We ran DFT-r2SCAN on B2Co5Sc3 (#127) and found that its volume is 12 Å³ per atom.
We ran DFT-r2SCAN on Rb2IrCl2F4 (C2/m) and found that its volume is 21 Å³ per atom.
Experimentally, CuErSi (P63/mmc) has a volume of 17.96 Å³/atom (diffraction). We ran DFT-r2SCAN on CuErSi (#194) and found that its volume is 18 Å³ per atom.
When Al2AuPdSr (#129) is calculated with DFT-r2SCAN, the volume is 21 Å³ per atom.
We ran DFT-r2SCAN on FeNbPt6 (#123) and found that its volume is 15 Å³ per atom.
When C3H7NO4 (Pna21) is measured, the volume is 9.27 Å³/atom (294 K, diffraction). We ran r2SCAN+rVV10 on C3H7NO4 (#33) and found that its volume is 9 Å³ per atom.
When Cu15Zn (#123) is calculated with DFT-r2SCAN, the volume is 12 Å³ per atom.
Experiment gives LaZn (Pm-3m) a volume of 26.37 Å³/atom (diffraction). We ran DFT-r2SCAN on LaZn (#51) and found that its volume is 26 Å³ per atom.
We ran DFT-r2SCAN on Cu4RuSc5 (#123) and found that its volume is 17 Å³ per atom.
When CuGe3La2 (#69) is calculated with DFT-r2SCAN, the volume is 23 Å³ per atom.
When AuIrS2 (#13) is calculated with DFT-r2SCAN, the volume is 19 Å³ per atom.
When Fr2Pd3S6U (#69) is calculated with r2SCAN+rVV10, the volume is 27 Å³ per atom.